Computed values

formula, space group, system, theory, remark, result, measured
trigonal TiSi₃O₈, No. 143, "S_O center (site 3 of 4), 1-in-24 replacement", r2SCAN meta-GGA, -, calculated largest Eg near the Fermi energy 3.497 eV; calculated highest occupied to lowest unoccupied eigenvalue gap 3.497 eV, -
Ti2Se, C2/m, -, SevenNet-0 (machine-learned potential), -, mean atomic volume 18.1 Å³/atom, Ti2Se (Pnnm): volume = 16.46 Å³/atom (diffraction)
monoclinic Ca₃PdCu, No. 11, "(010) surface plane, thickness t = 4.2 Å", optB88-vdW, -, density of states N(E) averaged over approximately EF ± 0.2 eV 0.601 states/eV per atom, -
Tl2SeI4, I4/mmm, "neutral I vacancy, 28-atom cell", r2SCAN meta-GGA, -, net spin magnetisation per cell 1 μ_B; largest on-site spin moment 0.512 μ_B, -
chalcopyrite magnesium silicon arsenide, No. 122, "Nb_Mg center, 1-in-16 replacement", r2SCAN+D3(BJ), -, net spin magnetisation per cell 3 μ_B; largest on-site spin moment 1.651 μ_B, -
monoclinic LiCdInSe₃, No. 8, "(010) surface plane, thickness t = 10.5 Å", HSE06 hybrid DFT, -, calculated electronic band gap 2.54 eV, -
tetragonal MgMnSi, No. 129, "(100) surface plane, thickness t = 3.8 Å", DFT (PBEsol), -, average distance from each atom to its closest neighbor 2.449 Å; slab thickness d between the centres of the outermost atoms 2.117 Å; minimum interatomic distance 2.329 Å, -
triclinic Sr₄Sn₂Bi₅, No. 2, "neutral V_Bi center (site 3 of 3), 33-site supercell, all Δμ = 0 relative to the elemental phases", DFT-LDA, doubtful: it includes the strain energy of another functional's geometry, formation enthalpy 1.01 eV, -
La2O, P4/mmm, "(110) surface, 5.1 Å film", r2SCAN meta-GGA, -, density of states N(E) averaged over approximately EF ± 0.2 eV 0.815 states/eV per atom, -
trigonal Hf₂Sn₂S₇Se, No. 156, "In_Sn center (next to 6 S), 1-in-6 replacement", rev-vdW-DF2, "doubtful: the moment doesn't fit the electron count, so bands are partly filled on this k-mesh", calculated largest Eg near the Fermi energy 0.627 eV; calculated highest occupied to lowest unoccupied eigenvalue gap 0.000 eV, -
monoclinic BaSrPbS₄, No. 11, -, r2SCAN meta-GGA, -, calculated electronic band gap 1.56 eV, -
triclinic In₃AlAs₂Sb₂, No. 1, "neutral V_In center (site 1 of 3), simulation box of 32 atoms", r2SCAN0, doubtful, calculated largest Eg near the Fermi energy 0.695 eV; calculated highest occupied to lowest unoccupied eigenvalue gap 0.695 eV, -
Cr2Cu2SbS6, C2/m, -, r2SCAN+rVV10, -, ΔHf -0.62 eV/atom, -
SrLaSi4, I-4m2, "(100) surface, 6.6 Å film", HSE06 hybrid DFT, doubtful: it includes the strain energy of another functional's geometry, surface energy γ 0.98 J/m², -
Mg2Cd3Se2Te3, Imm2, -, r2SCAN meta-GGA, -, electron band mass 0.15 m₀, -
cubic ordered Ta₀.₇₅Nb₀.₂₅Co₃, No. 229, -, DFT (PBEsol), -, calculated electronic band gap 0.00 eV, -
monoclinic Cu₂ZnSnO₄, No. 12, "Cd_Zn center, 1-in-4 replacement", TPSSh, -, calculated largest Eg near the Fermi energy 1.211 eV; calculated highest occupied to lowest unoccupied eigenvalue gap 1.211 eV, -
rhombohedral Zr₄SnS₈, No. 166, -, r2SCAN meta-GGA, -, a-axis lattice constant 7.280 Å; c-axis lattice parameter 20.56 Å, -
rhombohedral Mg₂Rh₃Ge₂, No. 166, -, DFT (PBEsol), -, lowest zone-center optical phonon frequency (negative if imaginary) 103.0 cm-1, -
Ti₂GaC MAX phase, -, "F_C center, 1-in-8 replacement", r2SCAN+D3(BJ)-ATM, -, density of states N(E) averaged over approximately EF ± 0.4 eV 0.400 states/eV per atom, -
BaCo2Si2, I4/mmm, -, DFT (PBEsol), -, density of states N(E) averaged over approximately EF ± 0.2 eV 0.368 states/eV per atom; GH 51.33 GPa; Young's modulus E in the Hill approximation 126.2 GPa; second-order elastic constant C11 164.1 GPa; second-order elastic constant C12 60.59 GPa; second-order elastic constant C13 54.26 GPa, -
Hf3Co4Ge2Si2, Immm, -, HSE12s, -, calculated electronic band gap 0.00 eV, -
tetragonal CdZn₂SeTe₂, No. 119, "neutral V_Zn center, 30-site supercell, all Δμ = 0 relative to the elemental phases", r2SCAN meta-GGA, -, formation enthalpy 2.87 eV, -
monoclinic Sn₂GeSiO₈, No. 10, "neutral V_Ge center, simulation box of 48 atoms", DFT (PBEsol), -, mean outward relaxation of the nearest neighbours around the defect 0.137 Å; largest displacement of a host atom 0.241 Å, -
tetragonal TiVO₄, No. 109, "(100) surface plane, thickness t = 9.7 Å", HSE06 hybrid DFT, doubtful, calculated electronic band gap 0.36 eV, -
Sn₂PtS₆, -, ultrathin sheet, GAM, -, CBM depth below vacuum 4.78 eV, -
trigonal HgBi₂, No. 164, "(101̄0) surface plane, thickness t = 7.8 Å", DFT-LDA, -, calculated electronic band gap 0.00 eV, -
tetragonal MgTiNi, No. 129, "(100) surface plane, thickness t = 7.5 Å", r2SCAN meta-GGA, -, density of states N(E) averaged over approximately EF ± 0.2 eV 0.862 states/eV per atom, -
HfNi4Si2, P42/mnm, "neutral Ni-on-Si antisite, 28-atom cell", r2SCAN meta-GGA, -, density of states N(E) averaged over approximately EF ± 0.4 eV 0.729 states/eV per atom, -
hexagonal Fe₃Ge, -, -, MS0, -, density of states N(E) averaged over approximately EF ± 0.4 eV 0.579 states/eV per atom; spin polarization P close to the Fermi level -8.42 %; largest on-site spin moment 2.374 μ_B, "ordered moment = 2 μB (hexagonal kagome, Mn3Sn type, for Fe)"
trigonal Ca₃LaZn₈, No. 143, "neutral V_Zn center (site 1 of 4), 36-site supercell, all Δμ = 0 relative to the elemental phases", DFT (PBEsol), -, formation enthalpy 1.55 eV, -
tetragonal Pd₂AuZn₃, No. 123, -, OFR2, -, density of states N(E) averaged over approximately EF ± 0.4 eV 0.302 states/eV per atom, -